First-principles data

rhombohedral NiCoO3 [R-3] was studied in r2SCAN+U+rVV10, where its mean atomic volume equals 9 Å³/atom.
tetragonal Cr7Ge [P4/mmm] was studied in r2SCAN, where its mean atomic volume equals 13 Å³/atom.
Within PBEsol, LiNiN [P-6m2] is found to have a mean atomic volume of 12 Å³/atom.
Within r2SCAN+U, tetragonal K5Ti3F14 [P4/mnc] is found to have a mean atomic volume of 16 Å³/atom.
Within r2SCAN+rVV10, monoclinic gallium sesquitelluride [C2/m] (no spin) is found to have a mean atomic volume of 32 Å³/atom.
AgNiO3 [Cmmm] was studied in r2SCAN, where its mean atomic volume equals 10 Å³/atom.
Within r2SCAN, monoclinic Sc4Ni2In3Si [P2/m] is found to have a mean atomic volume of 19 Å³/atom.
PdSn [P213] (no spin) was studied in r2SCAN, where its mean atomic volume equals 19 Å³/atom. Experiment gives PdSn (Pnma) a volume of 18.74 Å³/atom (diffraction).
Within r2SCAN, hexagonal YNi2Al2Si [P6/mmm] is found to have a mean atomic volume of 15 Å³/atom.
Within HSE06+D3, hexagonal boron nitride [P63mc] is found to have a mean atomic volume of 6 Å³/atom. Experimentally, BN (F-43m) has a volume of 5.91 Å³/atom (diffraction).
rhombohedral Y5N4 [R-3m] was studied in r2SCAN, where its mean atomic volume equals 19 Å³/atom.
Within r2SCAN+rVV10, monoclinic diiron triselenide [C2/m] is found to have a mean atomic volume of 24 Å³/atom.